First-principles data

At the DFT-PBEsol level, AuP₃Zn (space group C2/m) shows a lattice constant a of 5.969 Å, a unit-cell parameter b of 14.74 Å, a cell length c of 4.612 Å, a density ρ of 6.579 g cm⁻³, a mean nearest-neighbor separation of 2.279 Å and an angle between the a and c axes of the conventional cell of 117.8 degrees.
According to r2SCAN+rVV10, Mo₃SeTe₇W (space group P3m1) (ε_biax = +1.5% in the (0001) plane) has a lattice constant a of 3.561 Å, a cell length c of 27.93 Å, a density ρ of 7.818 g cm⁻³, a mean nearest-neighbor separation of 2.702 Å, a minimum distance from Te to its nearest neighbors of 2.723 Å and a largest Te–ligand distance in the first coordination shell of 2.734 Å.
At the DFT-PBEsol level, AsAl2BN4 (space group Cm) shows a lattice constant a of 10.92 Å, a unit-cell parameter b of 2.843 Å, a cell length c of 4.888 Å, a density ρ of 4.300 g cm⁻³, a mean nearest-neighbor separation of 1.763 Å and an angle between the a and c axes of the conventional cell of 94.85 degrees.
According to DFT-PBEsol, AlGaIn₂O₆ (space group P6̄m2) (ε_biax = -1% in the (112̄0) plane) has a lattice constant a of 3.277 Å, a cell length c of 11.87 Å, a density ρ of 6.291 g cm⁻³, a mean nearest-neighbor separation of 1.951 Å, a minimum distance from In to its nearest neighbors of 2.166 Å and a largest In–ligand distance in the first coordination shell of 2.182 Å.
According to DFT-r2SCAN, NbTiMoN3 (space group Amm2) (+1.6% biaxial strain in the (001) plane) has a lattice constant a of 2.851 Å, a unit-cell parameter b of 2.956 Å, a cell length c of 14.87 Å, a density ρ of 7.386 g cm⁻³, a mean nearest-neighbor separation of 2.178 Å and a minimum distance from Nb to its nearest neighbors of 2.188 Å.
According to DFT-PBEsol, CuTi₂W₂ (space group Cm) has a lattice constant a of 9.585 Å, a unit-cell parameter b of 3.235 Å, a cell length c of 6.784 Å, a density ρ of 11.60 g cm⁻³, a mean nearest-neighbor separation of 2.647 Å and an angle between the a and c axes of the conventional cell of 134.2 degrees.
At the rev-vdW-DF2 level, As₂Ge₂STe₄ (space group R3m) (ε_biax = -1% in the (0001) plane) shows a lattice constant a of 3.990 Å, a cell length c of 51.70 Å, a density ρ of 5.853 g cm⁻³, a mean nearest-neighbor separation of 2.772 Å, a minimum distance from As to its nearest neighbors of 2.814 Å and a largest As–ligand distance in the first coordination shell of 3.020 Å.
According to DFT-PBEsol, hcp Cu has a lattice constant a of 2.524 Å, a cell length c of 4.120 Å, a density ρ of 9.284 g cm⁻³, a mean nearest-neighbor separation of 2.523 Å, a minimum distance from Cu to its nearest neighbors of 2.523 Å and a largest Cu–ligand distance in the first coordination shell of 2.524 Å. Experiment gives Cu (Fm-3m) a density of 8900 kg/m³ (300 K).
According to DFT-PBEsol, Ga₂LaRh₃ (space group P6/mmm) (ε_biax = -2% in the (0001) plane) has a lattice constant a of 5.461 Å, a cell length c of 3.886 Å, a density ρ of 9.714 g cm⁻³, a mean nearest-neighbor separation of 2.610 Å, a minimum distance from Ga to its nearest neighbors of 2.502 Å and a largest Ga–ligand distance in the first coordination shell of 2.502 Å.
According to DFT-r2SCAN, CdHg₃MgTe₆Zn (space group P1) (+3.6% axial strain in the [010] direction) has a lattice constant a of 7.457 Å, a unit-cell parameter b of 8.190 Å, a cell length c of 7.893 Å, a density ρ of 6.323 g cm⁻³, a mean nearest-neighbor separation of 2.760 Å and a minimum distance from Mg to its nearest neighbors of 2.786 Å.
According to DFT-PBE, Rb2Sn2O3 (space group R-3m) (-0.5% biaxial strain in the (0001) plane) has a lattice constant a of 6.207 Å, a cell length c of 15.36 Å, a density ρ of 4.437 g cm⁻³, a mean nearest-neighbor separation of 2.374 Å, a minimum distance from O to its nearest neighbors of 2.078 Å and a largest O–ligand distance in the first coordination shell of 2.078 Å. Measurements on unstrained Rb2Sn2O3 (R-3m) find a = 6.086, c = 15.101 Å (diffraction).
At the PBE+U level, WCrO3F2 (space group P21/m) shows a lattice constant a of 3.787 Å, a unit-cell parameter b of 10.04 Å, a cell length c of 5.447 Å and an angle between the a and c axes of the conventional cell of 106.4 degrees.
According to DFT-PBE, rhombohedral BiFeO₃ (ε_biax = -0.5% in the (0001) plane) has a lattice constant a of 5.590 Å, a cell length c of 14.06 Å, a density ρ of 8.187 g cm⁻³, a mean nearest-neighbor separation of 2.024 Å, a minimum distance from Fe to its nearest neighbors of 1.951 Å and a largest Fe–ligand distance in the first coordination shell of 2.160 Å. Measurements on unstrained BiFeO3 (R3c) find a density of 8.39 g/cm³ (polycrystal, X-ray). Measurements on unstrained BiFeO3 (rhombohedral, R3c) find a = 5.578, c = 13.862 Å (powder, XRD Rietveld).
According to PBE+D3(BJ), In3GaTeSe3 (space group P3m1) (-1.2% biaxial strain in the (0001) plane) has a lattice constant a of 4.001 Å, a cell length c of 16.73 Å, a density ρ of 5.574 g cm⁻³, a mean nearest-neighbor separation of 2.645 Å, a minimum distance from Te to its nearest neighbors of 2.660 Å and a largest Te–ligand distance in the first coordination shell of 2.660 Å.
According to DFT-PBEsol, Ag₃Ni₂Sr (space group P6/mmm) (ε_biax = +1% in the (0001) plane) has a lattice constant a of 5.507 Å, a cell length c of 4.148 Å, a density ρ of 8.059 g cm⁻³, a mean nearest-neighbor separation of 2.707 Å, a minimum distance from Sr to its nearest neighbors of 3.179 Å and a largest Sr–ligand distance in the first coordination shell of 3.447 Å.
At the DFT-PBE level, B2 YRh (space group Pm-3m) (at 2 GPa) shows a lattice constant a of 3.413 Å, a density ρ of 8.008 g cm⁻³, a mean nearest-neighbor separation of 2.956 Å, a minimum distance from Y to its nearest neighbors of 2.956 Å, a largest Y–ligand distance in the first coordination shell of 2.956 Å and a volumetric change of -1.783 %. When YRh (CsCl type, Pm-3m) at ambient pressure is measured, a = 3.41 Å (298 K).